DFT results

KNdTe₂ (R3̄m) | WC | net magnetic moment 0.75 μB/atom
ordered NaTa₀.₅Nb₀.₅O₃ (R3) | PBE | mean electron effective mass 0.72 m_e
ordered W₀.₂₅Mo₀.₇₅S₂ (Imm2), uniaxial strain ε = -0.75% along [100] | PBE+D3(BJ) | longest distance from S to its first shell of neighbours 2.408 Å | mean transverse strain 0.133 %
ordered GaTe₀.₇₅Se₀.₂₅ (P6̄m2) | r²SCAN+D3(BJ) | computed band gap 0.36 eV
Zr₂TiNiSi₄ (Pm), (100) biaxial strain, ε = -4.5% | PBE | volume 14.9 Å³/atom
VZn₃ (Pm3̄m), (001) biaxial strain, ε = -1.5% | SevenNet-0 (machine-learned potential) | volume 14.0 Å³/atom; vs experimental value: unstrained VZn3 (Pm-3m): volume = 14.24 Å³/atom (diffraction)
rock-salt KBr (Fm-3m), at 4 GPa | PET-OMat-S+D3(BJ) (machine-learned potential) | volume 30.0 Å³/atom; vs experimental value: KBr (Fm-3m) at ambient pressure: volume = 35.94 Å³/atom (diffraction)
Hf2TiSe6, sheet, +2% uniaxial strain along a shortest lattice vector | PBEsol (remark: doubtful: the gap is so narrow that the bands may be crossed or inverted) | computed smallest direct gap 0.050 eV
ordered AlP₀.₅As₀.₅ (P3m1), (0001) biaxial strain, ε = +1.2% | GW (G₀W₀@LDA) | computed smallest direct gap 2.140 eV
HfCl₃ (P6₃/mcm) | rev-vdW-DF2 | density 4.632 g/cm³ | mean distance to the nearest neighbour 2.518 Å | lattice constant a 6.297 Å | lattice constant c 5.947 Å | shortest distance from Hf to another atom 2.518 Å
GeSi₂O₆ (C2) | PBEsol | density 3.174 g/cm³ | mean distance to the nearest neighbour 1.649 Å | lattice constant a 8.655 Å | lattice constant b 4.923 Å | lattice constant c 5.522 Å | β of the conventional cell 90.66 °
low quartz (SiO₂) | LDA | computed smallest direct gap 5.767 eV; vs experimental value: SiO2 (P42/mnm): optical gap = 8.75 eV (single crystal, 290 K, optical absorption threshold)
GeBi2Te4, sheet | revPBE (remark: doubtful) | electron affinity 4.25 eV
PbCNi₃ (Pm3̄m) | LDA | Poisson's ratio (Hill average) 0.384 | longitudinal speed of sound in a polycrystal 4.983 km/s | transverse speed of sound in a polycrystal 2.162 km/s | elastic Debye temperature 323.1 K
K2Cd3Te4 (P-43m), at 1 GPa | HSE06@PBE | computed band gap 1.55 eV; vs experimental value: K2Cd3Te4 (phase not stated) at ambient pressure: band gap = 2.26 eV
Ca₄SbB₃O₁₀ (Cm) | MACE-MPA-0 (machine-learned potential) | volume 13.1 Å³/atom
Fe3Ni3Se8 (C2/m), -4.5% biaxial strain in the (001) plane, other dimensions held | optB88-vdW | net magnetic moment 0.08 μB/atom
MgZnSnO4 (Imma) | SevenNet-0 (machine-learned potential) | bulk modulus 134 GPa
BaFeCoAs₂ (I4̄m2), (001) biaxial strain, ε = +1% | PBE | strain normal to the (001) plane -1.087 %
WMoO4 (Cm), at 1 GPa | HSE06@PBE | computed band gap 1.59 eV
ordered AlAs₀.₅Sb₀.₅ (P4̄m2) | PBEsol | lowest optical phonon at the zone centre (negative if imaginary) 74.18 cm⁻¹
CdGeO₂Br₂ (Pmm2) | PBE+D3(BJ) | formation energy -1.06 eV/atom
Sr2HfZrO6 (Fm-3m), at 3 GPa | r²SCAN | volume 13.8 Å³/atom
TaWS2Se2, sheet, -1.6% uniaxial strain in its plane, at right angles to a shortest lattice vector | PBEsol | lattice constant a 3.308 Å | lattice constant b 5.612 Å | mean distance to the nearest neighbour 2.449 Å | height between the outermost atoms 3.450 Å | shortest distance from W to its first shell of neighbours 2.385 Å | longest distance from W to its first shell of neighbours 2.546 Å